Simulation summary

HSE06@PBE run on AlGaSb2 in P3m1 finished: calculated electronic band gap = 0.76 eV
hybrid DFT (HSE06) run on Ge2Pt3SiTi3 in P3m1 finished: calculated electronic band gap = 1.64 eV
hybrid DFT (HSE06) run on manganese orthotellurate (Mn3TeO6) in R-3 (remark: not the ground state) finished: calculated electronic band gap = 2.01 eV [experiment: optical gap = 2.6 eV (from a plot for an indirect gap, at room temperature, by diffuse reflectance, on a powder)]
revTPSS run on Pt2Se6Ti in P-3m1 finished: calculated electronic band gap = 0.00 eV
HSE06@PBE run on GeSiO4 in I-4 finished: calculated electronic band gap = 6.52 eV
WC run on AlFe2W in Fm-3m (remark: not the ground state) finished: calculated electronic band gap = 0.00 eV
TPSS run on Cd2HgS4Zn in P3m1 finished: calculated electronic band gap = 0.81 eV
DFT (LDA) run on GaGe2Ta in P63mc finished: calculated electronic band gap = 0.00 eV